- Mo9Ta2 in C2/m, no. 12, +1.5% shear strain between [001] and [010]: PET-OMat-S (machine-learned potential) strain energy per atom 1.011 meV atom⁻¹, shear stress 1.318 GPa
- VTl2SCl5 in I4mm, no. 107, on the lattice of Tl2TaSCl5: DFT-HSE06 calculated E_gap 2.08 eV
- Mo2Ti in Fd-3m, no. 227: DFT-PBEsol density of states within about 0.2 eV of the Fermi energy 0.576 states/eV per atom
- AlAuSiSe4 in I-4, no. 82: DFT-HSE06 calculated direct gap Eg,dir 2.558 eV, hole effective mass mh* harmonically averaged over directions 0.934 m_e
- Sn2Ba in Pnma, no. 62: DFT-HSE06 calculated E_gap 0.36 eV
- Sc3Ga in Pm-3m: DFT-r2SCAN heat of formation -0.34 eV/atom
- In4GeS3 in I4/mmm, no. 139, at 1 GPa: DFT-r2SCAN calculated E_gap 0.00 eV
- Al4ZnAs4S in R3m, no. 160: MS2 hole effective mass mh* harmonically averaged over directions 0.361 m_e
- Ta in Im-3m, +1.12% shear strain between [001] and [110]: DFT-r2SCAN calculated E_gap 0.00 eV [experimental value: unstrained Ta (Im-3m): band gap = 0 eV (a metal, no gap)]
- Rh8RuOs in P2/m, no. 10, -3% biaxial strain in the (100) plane: DFT-r2SCAN (remark: doubtful) strain energy per atom 54.93 meV atom⁻¹
- NiY2O4 in I4/mmm, no. 139: HISS electron effective mass m* 0.50 m_e
- Ga3Zn4CuY2 in P-4m2, no. 115, +1% biaxial strain in the (100) plane: DFT-r2SCAN unit cell dimension c 10.61 Å, D_calc 6.644 g/cc, ⟨dNN⟩ 2.591 Å, shortest Y nearest-neighbour distance 3.129 Å, longest center-to-vertex distance in the Y coordination polyhedron 3.397 Å, ε⊥ (normal to the (100) plane) -0.673 %
- Sn2Zn2Y in P4/nmm, no. 129: HSEsol calculated E_gap 0.00 eV
- MoNiSb2 in P6_3/mmc, no. 194: MACE-MPA-0 (machine-learned potential) C44 103.2 GPa, Hill-averaged Poisson ratio 0.288, longitudinal sound velocity vl (polycrystalline) 5.041 km/s, S-wave velocity of the polycrystalline material 2.748 km/s, θD from the mean sound velocity 344.1 K
- beta-BeO, +1% biaxial strain in the (001) plane: DFT-r2SCAN strain energy per atom 1.619 meV atom⁻¹, average in-plane stress (tensile positive) 4.222 GPa
- Ge2Cu3ZnO6 in P4mm: r²SCAN+rVV10 (remark: doubtful) largest local magnetic moment (spin contribution) 0.263 μB
- Ga2TeS in R3m, no. 160, -1% uniaxial strain along [1-100]: rev-vdW-DF2 strain energy per atom 0.641 meV atom⁻¹, σ (uniaxial, tension positive) -0.709 GPa
- rock-salt NaH: DFT-PBEsol Hill-averaged Poisson ratio 0.170, longitudinal sound velocity vl (polycrystalline) 5.940 km/s, S-wave velocity of the polycrystalline material 3.746 km/s, θD from the mean sound velocity 512.1 K
- Cr2MnSiSe6 in R3, no. 146: PBEsol+DMFT largest paramagnetic-state d-shell local moment at long times 4.343 μB, highest instantaneous on-site magnetic moment of the d electrons 4.402 μB
- Cd2PdPt3Y2 in P3m1, no. 156: DFT-PBEsol density of states within about 0.2 eV of the Fermi energy 0.397 states/eV per atom, Voigt–Reuss–Hill shear modulus 41.10 GPa, Hill-averaged Young's modulus 111.4 GPa, C11 189.9 GPa, C12 113.9 GPa, C13 89.61 GPa
- CO2-III, at 6 GPa: DD-RSH-CAM calculated direct gap Eg,dir 12.85 eV
- Ir3Si2 in P-3m1, no. 164, -1% biaxial strain in the (0001) plane: DFT-r2SCAN lattice parameter along the a axis 3.945 Å, unit cell dimension c 5.230 Å, D_calc 14.91 g/cc, ⟨dNN⟩ 2.397 Å, shortest Si nearest-neighbour distance 2.366 Å, longest center-to-vertex distance in the Si coordination polyhedron 2.807 Å [experimental value: unstrained Ir3Si2 (hexagonal, P63/mmc): density = 15.22 g/cm³]
- Cr2TiTe2Se2 in Cm, -0.5% uniaxial strain along [100]: DFT-PBEsol density of states within about 0.2 eV of the Fermi energy 0.613 states/eV per atom, spin polarization ratio near the Fermi energy 33.08 %, largest local magnetic moment (spin contribution) 3.154 μB, strain energy per atom 0.145 meV atom⁻¹, σ (uniaxial, tension positive) -0.394 GPa
- SrAuAs in P-6m2, -2.4% biaxial strain in the (0001) plane: PET-OMAD-S (machine-learned potential) volume per atom 23.6 Å³ per atom
- ScMnGa in P4/nmm: DFT-r2SCAN (remark: doubtful; without LO-TO splitting) top zone-centre optical mode 245 cm^-1
- 4H-ZnS in P6_3mc, no. 186: optB88-vdW electron effective mass m* 0.16 m_e [experimental value: ZnS (phase not stated): electron mass = 0.28 m_e (at Γ)]
- PtNbS2Te2 in P2/m, no. 10: LDA (VWN) density of states within about 0.2 eV of the Fermi energy 0.559 states/eV per atom
- CB4Cl6O in R3m, no. 160, +4.5% shear strain between [0001] and [11-20]: DD-RSH-CAM calculated E_gap 7.71 eV
- CrLiSe2 in P-3m1, no. 164: TPSS heat of formation -0.92 eV/atom
- SiH3F2NOS in P-1, at 0.5 GPa: rVV10 electron effective mass m* 1.11 m_e
- Ni4Pt in I4/mmm, no. 139, no spin: LDA (VWN) density of states within about 0.4 eV of the Fermi energy 2.135 states/eV per atom
- SnTi3 in Pm-3m, no. 221, -1.6% biaxial strain in the (001) plane: SevenNet-0 (machine-learned potential) strain energy per atom 2.069 meV atom⁻¹, average in-plane stress (tensile positive) -1.169 GPa